Computed values

DFT (PBE) gives AuCu3-type Sn3Y (Pm-3m) a volume per atom of 26.4 Å3/atom.
DFT (PBE) gives HfO4W (Pmn21) (under biaxial strain of +2.4% in the (001) plane) a volume per atom of 12.4 Å3/atom.
PET-OMAD-S (machine-learned potential) gives Co2TiV (Pmm2) (under biaxial strain of -1.2% in the (001) plane) a volume per atom of 11.8 Å3/atom.
PBE+D3(BJ) gives NbO4W (P-6m2) (under biaxial strain of -3% in the (0001) plane) a volume per atom of 11.3 Å3/atom.
GFN1-xTB (tight binding) gives Al5InAs3P3 (P1) (+3.6% uniaxial strain along [100]) a volume per atom of 22.5 Å3/atom.
DFT (PBEsol) predicts that ordered SnSe0.75S0.25 (Pm-3m) has a volume per atom of 25.5 Å3/atom.
DFT (PBE) gives BiBa2NbO6 (P4/mmm) a volume per atom of 16.2 Å3/atom.
DFT (PBEsol) gives rock-salt cadmium(II) oxide (uniaxial strain ε = -0.8% along [110]) a volume per atom of 13.1 Å3/atom. In experiments on unstrained CdO (Fm-3m), the volume is 12.94 Å³/atom (diffraction).
SevenNet-0 (machine-learned potential) predicts that Mo5N7W2 (P-6m2) has a volume per atom of 10.3 Å3/atom.
DFT (PBEsol) predicts that MoP (P-6m2) (-2.4% biaxial strain in the (0001) plane) has a volume per atom of 13.7 Å3/atom. As measured, unstrained MoP (P-6m2) has a volume of 14.35 Å³/atom (diffraction).
DFT (PBEsol) gives Ag2GePbS4 (Aem2) a volume per atom of 23.7 Å3/atom.
PBE+D3(BJ) gives ordered VS0.5Se1.5 (P3m1) a volume per atom of 18.5 Å3/atom.
DFT (PBE) predicts that LiFePO4 (lithium ferrophosphate) (I-4) (FM ordering) has a volume per atom of 12.4 Å3/atom. As measured, LiFePO4 (Pnma) has a volume of 10.39 Å³/atom (293 K, diffraction).
CHGNet 0.3.0 (machine-learned potential) predicts that PtNiGeSi (Pmn21) (+0.8% uniaxial strain along [001]) has a volume per atom of 14.6 Å3/atom.
SevenNet-l3i5 (machine-learned potential) predicts that AlAs5GaIn3 (Cm) has a volume per atom of 27.2 Å3/atom.
CHGNet 0.3.0+D3(BJ) (machine-learned potential) predicts that NbO5Ta (Pm) (uniaxial strain ε = +1.5% along [001]) has a volume per atom of 14.2 Å3/atom.
DFT (PBE) gives GaInPSb (Pmm2) a volume per atom of 28.4 Å3/atom.
DFT (PBEsol) predicts that ordered InTe0.5S0.5 (R-3m) (P = 4 GPa) has a volume per atom of 23.7 Å3/atom.
DFT (PBEsol) gives Nb3RuN4 (P3m1) (-0.75% biaxial strain in the (0001) plane) a volume per atom of 10.4 Å3/atom.
DFT (PBEsol) gives CN2Zr3 (P-3m1) a volume per atom of 12.1 Å3/atom.
r2SCAN meta-GGA predicts that Ga2AsBi (P-4m2) (-0.75% biaxial strain in the (110) plane) has a volume per atom of 26.9 Å3/atom.
DFT (PBE) gives corundum-type V2O3 (R-3c) (+1.5% uniaxial strain along [0001]) a volume per atom of 10.2 Å3/atom. When unstrained V2O3 (R-3c) is measured, the volume is 9.88 Å³/atom (diffraction).
GFN1-xTB (tight binding) gives ordered In0.5Ga1.5O3 (R32) a volume per atom of 11.0 Å3/atom.
r2SCAN meta-GGA gives ThSi (thorium monosilicide) (P63/mmc) (starting from the wurtzite structure) a volume per atom of 33.9 Å3/atom. In the lab, ThSi (Pnma) shows a volume of 24.08 Å³/atom (diffraction).
PET-OMat-S (machine-learned potential) predicts that Cd3Pt3SnZn (Pmm2) has a volume per atom of 18.3 Å3/atom.
DFT (PBEsol) predicts that CaTi2GeO6 (Fm-3m) has a volume per atom of 11.3 Å3/atom.
DFT-LDA gives B4Co2FeNi (Pm) a volume per atom of 7.4 Å3/atom.
rev-vdW-DF2 gives PbSnI4 (R-3m) (+1% biaxial strain in the (0001) plane) a volume per atom of 42.1 Å3/atom.
r2SCAN meta-GGA gives AlInPSb (Pmm2) a volume per atom of 27.2 Å3/atom.
MACE-MPA-0 (machine-learned potential) gives Fe13Sn3 (Pm-3m) a volume per atom of 13.3 Å3/atom.
WC predicts that CTaTi (P3m1) has a volume per atom of 13.2 Å3/atom.
PET-OMat-S (machine-learned potential) predicts that MoNbRu6 (P4/mmm) has a volume per atom of 14.6 Å3/atom.